{"compound": "tetrataenite (FeNi)", "system": "+1% biaxial strain in the (001) plane", "method": "DFT (PBEsol)", "strain normal to the (001) plane [%]": -0.987}
{"compound": "InGa3Se2S2", "space_group": "No. 156", "method": "DFT-LDA", "formation energy [eV per atom]": -0.65}
{"compound": "KAgBr2", "space_group": "No. 164", "system": "+1.5% biaxial strain in the (0001) plane", "method": "DFT (PBEsol)", "remark": "without LO-TO splitting", "highest zone-center phonon [cm⁻¹]": 146}
{"compound": "tetragonal Mo5Si3", "experiment": "volume = 14.17 Å³/atom (diffraction)", "method": "MACE-MPA-0 (machine-learned potential)", "volume [Å³ per atom]": 14.3}